Simulation summary

WTaC$_2$ in P3m1, No. 156 was studied in LDA, where its DOS near E$_F$ (about ±0.2 eV) equals 0.611 states/eV per atom and its average v$_F$ equals 3.707 10⁵ m/s.
Within GW (G0W0 from PBE), zinc silicon nitride in R3m, No. 160 is found to have a calculated band-gap energy of 2.01 eV.
Within BLYP, sodium hexafluoroantimonate in Fm$\bar{3}$m, No. 225 (uniaxial strain ∥ [111]: +3%) is found to have an average electron effective mass of 0.85 m0.
Al2InN3 in P-3m1 was studied in SCAN (remark: doubtful), where its reciprocal of the direction-averaged inverse hole effective mass equals 0.679 m0.
Within PBEsol, RuIrSi2 in P4/mmm is found to have a DOS near E$_F$ (about ±0.2 eV) of 0.663 states/eV per atom and an average v$_F$ of 3.464 10⁵ m/s.
VZn$_3$ in Pm$\bar{3}$m, No. 221 (under 2 GPa pressure) was studied in PBEsol, where its bulk modulus B equals 144 GPa.
Within SevenNet-l3i5 (machine-learned potential), sederholmite (nickel selenide) is found to have a volume per atom of 15.4 Å³/atom. Experiment gives it a volume of 15.51 Å³/atom (diffraction).
B1 sodium bromide ((110) plane strained biaxially by -1.5%) was studied in WC, where its calculated band-gap energy equals 4.09 eV. Experimentally, unstrained NaBr (NaCl structure, Fm-3m) has a band gap of 7.5 eV (approximate value).
Within HSE06, copper tantalum selenide in P$\bar{4}$3m, No. 215 is found to have a calculated E$_g$ (direct) of 2.980 eV.
cadmium chloride in R$\bar{3}$m, No. 166 ((0001) plane strained biaxially by +1.2%) was studied in PBE+D3(BJ), where its E$_{strained}$ − E$_{unstrained}$ equals 1.089 meV/atom and its direction-averaged in-plane stress σ$_{ip}$ (positive for tension) equals 0.763 GPa.
Y2AsP in P4/mmm was studied in LDA, where its volume per atom equals 22.3 Å³/atom.
Within PET-OMat-S (machine-learned potential), thallium indium disulfide-III is found to have a ΔE$_f$ of -0.53 eV per atom.